* cubic Laves phase NbCo2, (001) biaxial strain, ε = -1.5%: PET-OMat-S (machine-learned potential) atomic volume 12.4 Å³ per atom; vs experiment: unstrained NbCo2 (Fd-3m): volume 12.95 Å³/atom (diffraction)